- La3ScO6 (Amm2), (010) surface plane, 18.7 Å thick layer: HSE06 calculated band gap Eg 4.06 eV
- Ca2Pd2Ga (C2/c), (100) surface plane, 14.3 Å thick layer: r²SCAN calculated band gap Eg 0.00 eV
- La8Ge3Se5 (R-3m): GGA-PBEsol calculated band gap Eg 0.00 eV
- ZrCl2Br2 (P2/c): HSE06+D3(BJ) calculated band gap Eg 4.10 eV
- Ge2Si5 (C2/m), (100) surface, 15.7 Å film, hydrogen-capped: GGA-PBEsol calculated band gap Eg 0.75 eV
- Ni2InSn2 (Pmmn): HSE06 calculated band gap Eg 0.00 eV
- Zn3SeTe2 (P63mc), (10-10) surface, 10.9 Å film: HSE12 calculated band gap Eg 2.54 eV
- YZr3C2S2 (P3m1), (11-20) surface plane, 3.4 Å thick layer: HSE06 calculated band gap Eg 0.00 eV
- Ag3Sn (P63/mmc): rev-vdW-DF2 calculated band gap Eg 0.00 eV [experimental value: Ag3Sn (Pmmn): band gap 0 eV (a metal, no gap)]
- CaSc2Pd2 (P4/mbm), (100) surface plane, 7.8 Å thick layer: HISS calculated band gap Eg 0.00 eV
- Sc5SiTe4 (I4/m), (100) surface plane, 9.1 Å thick layer: HSE12s calculated band gap Eg 0.00 eV
- LaLuO3 (R-3), (10-11) surface plane, 9.6 Å thick layer: HSE06 calculated band gap Eg 3.81 eV [experimental value: bulk LaLuO3 (perovskite, Pnma): optical gap 5.6 eV]
- MgSnN2 (Pna21): HSE06 calculated band gap Eg 2.32 eV [experimental value: MgSnN2 (alloy, Fm-3m): band gap 2.3 eV]
- NdRh2Ge2 (I4/mmm): GGA-PBEsol calculated band gap Eg 0.00 eV
- MgHgGa2Al2S6Se2 (P1): LAK calculated band gap Eg 2.57 eV
- Zr2ZnIn (I4/mmm), (100) surface plane, 10.8 Å thick layer: LDA calculated band gap Eg 0.00 eV
- Sc2CoAs (Amm2): PBEsol+DMFT calculated band gap Eg 0.00 eV
- NaRuO2 (Pnnm): PBEsol+DMFT calculated band gap Eg 0.00 eV
- MgSc2Zn (P4/mmm): HISS calculated band gap Eg 0.00 eV
- BaScSn (P4/nmm), (100) surface plane, 7.4 Å thick layer: HSE06 calculated band gap Eg 0.00 eV
- ordered Sr0.5Ca0.5Si2 (I-4m2), (100) surface plane, 10.8 Å thick layer: HSE03+SOC calculated band gap Eg 0.00 eV
- TlGeSbBr6 (P312), (11-20) surface plane, 14.3 Å thick layer: HSE06 (remark: doubtful: the cells may differ in a second way, such as a distortion that only some of them made, so their differences needn't come from the stated change) calculated band gap Eg 3.13 eV
- CsMg4As3 (P4/mmm): DD-RSH-CAM calculated band gap Eg 2.06 eV
- Sr2P2O7 (C2/m): HSE06 calculated band gap Eg 6.73 eV